ScSe in P63/mmc; HSE06; theoretical energy band gap 0.00 eV
KS in Immm; r2SCAN; theoretical energy band gap 1.90 eV
KNaTl2Si2 in P4mm; HSEsol; theoretical energy band gap 0.00 eV
Cd5HgS6 in P31m; SOGGA11-X; theoretical energy band gap 3.67 eV
BaAl2S4 in Ama2; HSE06; theoretical energy band gap 4.45 eV [experiment: BaAl2S4 (cubic, Pa-3): band gap 4.1 eV]
Sr2CN2F2 in P-3m1, under uniaxial strain of -1% in the [1-100] direction; r2SCAN; theoretical energy band gap 4.13 eV
Sn2Hg3Se2Te3 in R3m; HSE06; theoretical energy band gap 0.00 eV
InGa2P3 in I-4m2; HSE06; theoretical energy band gap 2.05 eV
chalcopyrite CuGaS2, under uniaxial strain of -2% in the [110] direction; HISS+SOC; theoretical energy band gap 2.91 eV [experiment: unstrained CuGaS2 (chalcopyrite, I-42d): band gap 2.4 eV (direct)]
Ba2CaTe3 in P-3m1; r2SCAN0; theoretical energy band gap 3.13 eV
Y4InZn in P4/mmm, using the Y4AuZn cell parameters; r2SCAN; theoretical energy band gap 0.00 eV
Ta2W5 in I4/mmm; rev-vdW-DF2; theoretical energy band gap 0.00 eV
W2RuAg in Cmmm; r2SCAN; theoretical energy band gap 0.00 eV
BaSrPdGa in R3m; vdW-DF2; theoretical energy band gap 0.00 eV
Y3GaAlN5 in R3m; HSE06; theoretical energy band gap 2.54 eV
zinc-blende ZnS in F-43m, +2% uniaxial strain along [001]; HISS; theoretical energy band gap 3.86 eV [experiment: unstrained ZnS (β, F-43m): band gap 3.54 eV (300 K)]
W3Ge in Pm-3n, using the Cr3Ge cell parameters; r2SCAN; theoretical energy band gap 0.00 eV
Al5P2As3 in I-4m2, at 1.5 GPa; HSE06; theoretical energy band gap 2.09 eV
SrLaO4 in Cm, +0.75% biaxial strain in the (100) plane; PBEsol; theoretical energy band gap 0.00 eV
Sr2ZrSnO6 in C2/m; HSE06; theoretical energy band gap 5.79 eV
GaSb in P42/mnm; evGW0@r2SCAN; theoretical energy band gap 0.67 eV [experiment: GaSb (zincblende, F-43m): band gap 0.7 eV (300 K)]
Mg5SSe4 in Immm; MGGAC; theoretical energy band gap 3.11 eV
NbRuIrMo in Pmmm; HSE06; theoretical energy band gap 0.00 eV
NbPdGa in P63/mmc; rSCAN; theoretical energy band gap 0.00 eV